Benchmark for elpasolite-type Rb2NaAlF6

### Lattice constant a
| source | value | notes |
|---|---|---|
| DFT-PBEsol | 8.318 Å | calculated |
| DFT (r2SCAN) | 8.26 Å | calculated |
| experiment | 8.309 Å | single crystal, single-crystal X-ray diffraction |
| experiment | 8.291 Å | single crystal, 293 K, single-crystal X-ray diffraction |